DFT results

GaZnMn₂ (space group I4/mmm, #139)
functional: r2SCAN
mean density of states in a window of roughly ±0.4 eV centred on E_F: 0.685 states/eV per atom
largest local spin magnetic moment μ_spin: 3.047 μB

MoMgSe₄ (space group P2/c, #13)
functional: r2SCAN+rVV10
mean density of states in a window of roughly ±0.4 eV centred on E_F: 0.362 states/eV per atom

Ni₂GeS₄ (space group Fd3̄m, #227), -1.5% biaxial strain in the (001) plane
functional: r2SCAN
mean density of states in a window of roughly ±0.4 eV centred on E_F: 0.691 states/eV per atom
ΔE vs. the undeformed cell: 0.994 meV atom⁻¹
half-trace of the in-plane stress tensor (compression negative): -0.493 GPa

NiPd₂CoSi₄ (space group Pm, #6), -1% biaxial strain in the (001) plane
functional: r2SCAN
mean density of states in a window of roughly ±0.4 eV centred on E_F: 0.265 states/eV per atom
ΔE vs. the undeformed cell: 2.869 meV atom⁻¹
half-trace of the in-plane stress tensor (compression negative): -3.482 GPa

HfSbTe₄ (space group P2/m, #10)
functional: rev-vdW-DF2
mean density of states in a window of roughly ±0.4 eV centred on E_F: 0.495 states/eV per atom
relative energy vs. the C2/m ordering with 67% heteroatomic pairs: 5.967 meV atom⁻¹

Zn₁₇Y₂ (space group R3̄m, #166)
functional: LDA (VWN)
mean density of states in a window of roughly ±0.4 eV centred on E_F: 0.241 states/eV per atom

AlNi₄Hf₂Mg (space group P312, #149)
functional: PBEsol
mean density of states in a window of roughly ±0.4 eV centred on E_F: 0.634 states/eV per atom
energy difference ΔE with respect to the P3̄m1 ordered configuration: -1.865 meV atom⁻¹

GaAlCu₃NiHf₂ (space group P3m1, #156), at 2.5 GPa
functional: PBEsol
mean density of states in a window of roughly ±0.4 eV centred on E_F: 0.427 states/eV per atom

Fe₂MnSi (space group P4/mmm, #123), spins up-up-down
functional: LDA (VWN)
mean density of states in a window of roughly ±0.4 eV centred on E_F: 0.946 states/eV per atom
spin polarization near E_F: 21.83 %
largest local spin magnetic moment μ_spin: 2.451 μB
energy relative to the ferromagnetically initialized state: 88.52 meV per Mn atom

Mo3ReSe4Te4 (space group Pm), +0.5% uniaxial strain along [010]
functional: r2SCAN+rVV10
mean density of states in a window of roughly ±0.4 eV centred on E_F: 0.280 states/eV per atom
ΔE vs. the undeformed cell: 0.269 meV atom⁻¹
uniaxial stress (tension positive): 0.549 GPa

WTa₂Hf₃N₆ (space group P3m1, #156), +3% uniaxial strain along [11-20], other dimensions held
functional: LDA
mean density of states in a window of roughly ±0.4 eV centred on E_F: 0.345 states/eV per atom

V9MoW (space group Cm), at 1.5 GPa
functional: PBEsol
mean density of states in a window of roughly ±0.4 eV centred on E_F: 1.339 states/eV per atom

Ti₆Co₅ (space group Immm, #71)
functional: r2SCAN+rVV10
mean density of states in a window of roughly ±0.4 eV centred on E_F: 1.123 states/eV per atom

Au₂InSb (space group P2₁/m, #11), P21/m order with 60% unlike pairs
functional: r2SCAN
mean density of states in a window of roughly ±0.4 eV centred on E_F: 0.400 states/eV per atom

Bi₃Sn₂Au₆Sb (space group Amm2, #38), -0.8% uniaxial strain along [001]
functional: PBEsol
mean density of states in a window of roughly ±0.4 eV centred on E_F: 0.444 states/eV per atom
ΔE vs. the undeformed cell: 0.799 meV atom⁻¹
uniaxial stress (tension positive): -1.393 GPa

Rh4Ni3PtGe4 (space group P-43m), at 12 GPa
functional: OFR2
mean density of states in a window of roughly ±0.4 eV centred on E_F: 0.425 states/eV per atom

Sc3YN2 (space group P63/mmc), at 8 GPa
functional: MVS
mean density of states in a window of roughly ±0.4 eV centred on E_F: 0.651 states/eV per atom

orthorhombic MoSrO₃, +0.8% biaxial strain in the (001) plane
functional: LDA
mean density of states in a window of roughly ±0.4 eV centred on E_F: 0.379 states/eV per atom

Al₂Ga₄N₅As (space group Cm, #8)
functional: r2SCAN
remark: doubtful
mean density of states in a window of roughly ±0.4 eV centred on E_F: 0.034 states/eV per atom

Au₄V (space group C2/m, #12), -0.8% biaxial strain in the (001) plane
functional: r2SCAN
mean density of states in a window of roughly ±0.4 eV centred on E_F: 0.455 states/eV per atom
largest local spin magnetic moment μ_spin: 2.428 μB
ΔE vs. the undeformed cell: 1.167 meV atom⁻¹
half-trace of the in-plane stress tensor (compression negative): -1.353 GPa
lab value: unstrained Au4V (I4/m): ordered moment 1 μB (for V, pulsed-field magnetization)

Si₇Ge₅ (space group Cm, #8)
functional: r2SCAN+rVV10
mean density of states in a window of roughly ±0.4 eV centred on E_F: 0.310 states/eV per atom

VSiC₂ (space group P3m1, #156), -1% uniaxial strain along [11-20]
functional: HSE12s
mean density of states in a window of roughly ±0.4 eV centred on E_F: 0.212 states/eV per atom

PuSi₃ (space group P4/mmm, #123)
functional: PBEsol
mean density of states in a window of roughly ±0.4 eV centred on E_F: 0.926 states/eV per atom
Voigt–Reuss–Hill shear modulus: 94.33 GPa
E_Hill: 222.6 GPa
elastic tensor component C11: 231.6 GPa
elastic tensor component C12: 58.39 GPa
elastic tensor component C13: 61.99 GPa

RuIrNi2Cu8 (space group I4/mmm)
functional: HLE17
mean density of states in a window of roughly ±0.4 eV centred on E_F: 0.721 states/eV per atom

Ga₂InSb₃N₆ (space group Amm2, #38), on the lattice of InGa2Al3N6
functional: WC
mean density of states in a window of roughly ±0.4 eV centred on E_F: 0.222 states/eV per atom

Ti₁₀B₅CSi₄ (space group Pm, #6), -0.5% uniaxial strain along [100]
functional: PBEsol
mean density of states in a window of roughly ±0.4 eV centred on E_F: 0.489 states/eV per atom
ΔE vs. the undeformed cell: 0.168 meV atom⁻¹
uniaxial stress (tension positive): -0.720 GPa

Mo₃Ti₅C₂N₂ (space group C2, #5), +6.75% shear strain between [100] and [010]
functional: HSE06
mean density of states in a window of roughly ±0.4 eV centred on E_F: 0.370 states/eV per atom

La2NiGa10 (space group I4/mmm), +3% biaxial strain in the (100) plane
functional: OFR2
mean density of states in a window of roughly ±0.4 eV centred on E_F: 0.282 states/eV per atom

Ge₃Si₆C₅ (space group R3m, #160), at 1 GPa
functional: r2SCAN+rVV10
mean density of states in a window of roughly ±0.4 eV centred on E_F: 0.279 states/eV per atom

ZnSn₅Se₅Te (space group Pmm2, #25)
functional: MGGAC
mean density of states in a window of roughly ±0.4 eV centred on E_F: 0.072 states/eV per atom

NbTa₂C₃ (space group Cmcm, #63)
functional: r2SCAN
mean density of states in a window of roughly ±0.4 eV centred on E_F: 0.303 states/eV per atom

V₂Hf₂SiGe (space group Cmcm, #63)
functional: r2SCAN
mean density of states in a window of roughly ±0.4 eV centred on E_F: 0.519 states/eV per atom